Within r2SCAN, LaPt₃B (No. 99) is found to have a net magnetization of 0.00 Bohr magnetons per atom. Cr2TaO6 (P42/mnm) was studied in PBE, where its net magnetization equals 0.56 Bohr magnetons per atom. Cs₃Mg₂F₇ (No. 139) was studied in r2SCAN, where its volumetric mass density equals 4.77 g/cm3, its formation energy ΔEcp relative to the most competing phases equals 31 meV atom⁻¹ and its cohesive energy equals 4.35 eV atom⁻¹. Ce₃BeSi₅ (No. 189) was studied in PBE, where its volumetric mass density equals 5.44 g/cm3, its formation energy ΔEcp relative to the most competing phases equals -34 meV atom⁻¹, its cohesive energy equals 5.06 eV atom⁻¹ and its electronic DOS g(EF) equals 1.44 per eV per atom. cesium lead iodide (No. 194) was studied in r2SCAN+rVV10, where its E_f equals -1.16 eV atom⁻¹. Experiment gives CsPbI3 (Pnma) a formation enthalpy of -538.9 kJ/mol (solution calorimetry in DMSO). Within G0W0 with the Wannier-Mott model (from r2SCAN), LiZn₂AlS₄ (No. 31) (remark: with the Wannier-Mott model standing in for that equation) is found to have a calculated Eg^opt (G0W0+BSE) of 4.64 eV. Within HSE06, Fe2VAl (Fm-3m) is found to have a calculated Eg (direct) of 1.37 eV. Within r2SCAN, ScHfAsTe (No. 160) is found to have a shear modulus of 60 GPa and a Young's modulus E of 148 GPa. Within r2SCAN, ZnOs₂O₆ (No. 136) is found to have a net magnetization of 0.00 Bohr magnetons per atom. Within r2SCAN, copper molybdate (No. 84) is found to have an E_f of -1.58 eV atom⁻¹. Measurements on CuMoO4 (P-1) find a formation enthalpy of -1.63 eV/atom (298 K). PbB2O3F2 (Pba2) was studied in r2SCAN+rVV10, where its E_f equals -2.61 eV atom⁻¹. K₂LiNbO₄ (No. 82) was studied in r2SCAN, where its net magnetization equals 0.00 Bohr magnetons per atom. AgMnF₅ (No. 15) was studied in r2SCAN, where its volumetric mass density equals 4.29 g/cm3, its cohesive energy equals 3.76 eV atom⁻¹ and its electronic DOS g(EF) equals 0.195 per eV per atom. OsIrBe₂ (No. 225) was studied in PBE, where its average volume per atom equals 11.0 Å³ per atom. ScZnSi (I-4m2) (no spin) was studied in r2SCAN, where its volumetric mass density equals 4.38 g/cm3, its cohesive energy equals 3.89 eV atom⁻¹ and its electronic DOS g(EF) equals 0.472 per eV per atom. CuMn₂F₆ (No. 29) was studied in r2SCAN+U, where its volumetric mass density equals 4.63 g/cm3 and its formation energy ΔEcp relative to the most competing phases equals 18 meV atom⁻¹.